{"compound": "CaAuP", "space_group": "F-43m", "method": "PET-OMAD-S (machine-learned potential)", "average volume per atom [Å³ per atom]": 21, "expt.": "CaAuP (P63/mmc): volume = 20.47 Å³/atom (diffraction)"}
{"compound": "Cs2SnBr2Cl4", "space_group": "I4/mmm, tetragonal", "method": "DFT (PBEsol)", "static dielectric constant κ": 6}
{"compound": "LuCdGe", "space_group": "P63mc, hexagonal", "method": "DFT (PBE)", "remark": "doubtful: it includes the strain energy of another functional's geometry", "ΔE_f [eV/atom]": -0.3}
{"compound": "cubic AlP", "method": "DFT (PBEsol)", "D_calc [g cm⁻³]": 2.353, "average nearest-neighbour interatomic distance [Å]": 2.368, "unit-cell parameter a [Å]": 5.469, "average of the 4 shortest interatomic distances from the Al site [Å]": 2.368, "expt.": "density = 2.38 g/cm³ (zincblende), a = 5.46 Å (300 K)"}
{"compound": "AlBN2", "space_group": "Cm, monoclinic", "system": "(001) in-plane biaxial strain of +1%", "method": "HSE06@PBE", "computed band-gap energy [eV]": 4.2}
{"compound": "TaW2", "space_group": "I4/mmm, tetragonal", "method": "PET-OMAD-S (machine-learned potential)", "average volume per atom [Å³ per atom]": 16}
{"compound": "PdTe2", "space_group": "P-3m1", "method": "SevenNet-0 (machine-learned potential)", "average volume per atom [Å³ per atom]": 26, "expt.": "volume = 23.90 Å³/atom (113 K, diffraction)"}
{"compound": "ScInN2", "space_group": "P3m1", "method": "DFT-LDA", "remark": "doubtful: it includes the strain energy of another functional's geometry", "ΔE_f [eV/atom]": -1.1}
{"compound": "SiO2", "space_group": "Cc, monoclinic", "system": "external pressure of 6 GPa", "method": "DFT (PBEsol)", "computed band-gap energy [eV]": 5.9, "expt.": "SiO2 (quartz, P3121) at ambient pressure: band gap = 9.0 eV (approximate)"}
{"compound": "NbMoSiC", "space_group": "P-6m2, hexagonal", "method": "DFT (r2SCAN)", "C33 [GPa]": 333.0, "C44 [GPa]": 198.8, "Poisson's ratio from the Hill-averaged bulk and shear moduli": 0.288, "speed of sound (longitudinal, polycrystalline) [km s⁻¹]": 7.339, "transverse elastic wave velocity in the polycrystal [km s⁻¹]": 4.005, "θ_D from the mean sound velocity [K]": 560.9}
{"compound": "TiNiGe", "space_group": "F-43m", "system": "on the lattice of TiNiSb", "method": "DFT (PBEsol)", "computed E_g (direct) [eV]": 1.259}
{"compound": "KF", "space_group": "Fm-3m", "method": "PET-OMAD-S (machine-learned potential)", "speed of sound (longitudinal, polycrystalline) [km s⁻¹]": 4.628, "transverse elastic wave velocity in the polycrystal [km s⁻¹]": 2.636, "θ_D from the mean sound velocity [K]": 328.6, "expt.": "longitudinal speed of sound = 4.63 km/s (NaCl structure, polycrystal, derived from elastic constants and density, VRH average), transverse speed of sound = 2.55 km/s (rock salt, polycrystal), Debye temperature = 336 K (calorimetric, low-temperature limit)"}
{"compound": "HfSiC2", "space_group": "P3m1, trigonal", "system": "(0001) in-plane biaxial strain of +0.8%", "method": "DFT (PBEsol)", "transverse elastic wave velocity in the polycrystal [km s⁻¹]": 2.927, "θ_D from the mean sound velocity [K]": 414.3}
{"compound": "NaNCO", "space_group": "R3m", "system": "+1.5% biaxial strain in the (0001) plane, other dimensions held", "method": "DFT (r2SCAN)", "hole eff. mass (directional harmonic avg.) [m_0]": 2.422, "total energy per atom referenced to zero strain [meV/atom]": 0.707, "⟨σ_∥⟩ (tension positive) [GPa]": 0.802}
{"compound": "ordered Si0.5Ge0.25Sn0.25", "space_group": "P-4m2, tetragonal", "system": "+2% biaxial strain parallel to (001), zero out-of-plane strain", "method": "GFN1-xTB (tight binding)", "total energy per atom referenced to zero strain [meV/atom]": 9.609, "⟨σ_∥⟩ (tension positive) [GPa]": 2.914}
{"compound": "β-Sn", "system": "(001) in-plane biaxial strain of +2%", "method": "DFT (PBEsol)", "average volume per atom [Å³ per atom]": 28, "expt.": "unstrained Sn (I41/amd): volume = 27.05 Å³/atom (diffraction)"}
{"compound": "Os", "space_group": "P63/mmc", "system": "+0.8% biaxial strain in the (0001) plane", "method": "SevenNet-0 (machine-learned potential)", "average volume per atom [Å³ per atom]": 14, "expt.": "unstrained Os (P63/mmc): volume = 13.99 Å³/atom (diffraction)"}
{"compound": "GaP", "system": "(001) in-plane biaxial strain of -1%", "method": "DFT (PBEsol)", "average volume per atom [Å³ per atom]": 20, "expt.": "unstrained GaP (F-43m): volume = 20.24 Å³/atom (diffraction)"}
{"compound": "ZnO", "space_group": "F-43m, cubic", "method": "DFT (PBEsol)", "remark": "without LO-TO splitting", "ω_max(Γ) [1/cm]": 384, "expt.": "ZnO (P63mc): highest zone-centre phonon = 552 cm⁻¹ (the silent B1 mode, at 10 K, by inelastic neutron scattering, on a single crystal)"}
{"compound": "Ta3Ru2W", "space_group": "P4/mmm", "method": "DFT (PBEsol)", "frequency of the lowest Γ-point optical mode (negative values denote imaginary frequencies) [1/cm]": 81.37, "e-ph resistivity at 300 K (I ∥ ab) [micro-ohm cm]": 49.03, "phonon-limited resistivity along the c axis at 300 K [micro-ohm cm]": 82.12, "λ_ep": 0.972, "average distance an electron travels between collisions at 300 K [nm]": 4.030}
{"compound": "tetragonal PbTiO3", "space_group": "P4mm", "method": "DFT (PBEsol)", "bulk elastic modulus [GPa]": 73, "expt.": "bulk modulus = 82.4 GPa (tetragonal perovskite, 298 K, Birch-Murnaghan fit with K0' fixed at 4, high-pressure X-ray diffraction)"}
{"compound": "Al3PAs2", "space_group": "P3m1, trigonal", "system": "(10-10) in-plane biaxial strain of +2%", "method": "PET-OMat-S+D3(BJ) (machine-learned potential)", "average volume per atom [Å³ per atom]": 22}
{"compound": "InP", "system": "uniaxially strained by -0.5% along [111]", "method": "SCAN", "total energy per atom referenced to zero strain [meV/atom]": 0.382, "applied uniaxial stress (σ > 0 for tension) [GPa]": -0.639}
{"compound": "MgMoN2", "space_group": "P63/mmc", "system": "+2% biaxial strain in the (0001) plane, other dimensions held", "method": "GLLB-SC", "computed E_g (direct) [eV]": 1.864}
{"compound": "γ-TiAl", "space_group": "P4/mmm", "system": "-1.5% biaxial strain in the (001) plane", "method": "DFT (PBEsol)", "frequency of the lowest Γ-point optical mode (negative values denote imaginary frequencies) [1/cm]": 267.7}
{"compound": "AlB2-type ZrB2", "space_group": "P6/mmm, hexagonal", "method": "DFT (PBEsol)", "density of states within about 0.4 eV of the Fermi energy [states/eV per atom]": 0.093, "isotropic shear modulus μ (Hill approximation) [GPa]": 240.8, "Young's modulus (Voigt–Reuss–Hill average) [GPa]": 547.0, "C11 [GPa]": 584.7, "C12 [GPa]": 58.40, "C13 [GPa]": 129.9, "expt.": "shear modulus = 225 GPa (298 K, common value for TiB2, ZrB2 and HfB2), Young's modulus = 489 GPa (ceramic, 298 K, 99.8% dense), C11 = 567.8 GPa (single crystal, 300 K), C12 = 56.9 GPa (single crystal, 300 K), C13 = 120.5 GPa (single crystal, 300 K)"}
{"compound": "ZnSiN2", "space_group": "P3m1, trigonal", "method": "PET-OMAD-S (machine-learned potential)", "ΔE_f [eV/atom]": -0.6}
{"compound": "TaSiGe2", "space_group": "R-3m", "method": "PET-MAD-S 1.6 (machine-learned potential)", "remark": "doubtful: it relaxed to a cell whose proportions differ from the given one's by over 8%", "average volume per atom [Å³ per atom]": 17}
{"compound": "PtCoNiAl3", "space_group": "P4mm, tetragonal", "method": "SevenNet-0 (machine-learned potential)", "ΔE_f [eV/atom]": -0.8}
{"compound": "Mo2GeSi", "space_group": "Fm-3m", "method": "DFT (PBEsol)", "bulk elastic modulus [GPa]": 217}
{"compound": "hexagonal Na3Sb", "method": "DFT (PBE)", "computed E_g (direct) [eV]": 0.453, "expt.": "band gap = 1.1 eV (α)"}
{"compound": "InGaAlN3", "space_group": "P3m1, trigonal", "system": "(0001) in-plane biaxial strain of -0.8%", "method": "DFT (PBE)", "average volume per atom [Å³ per atom]": 13}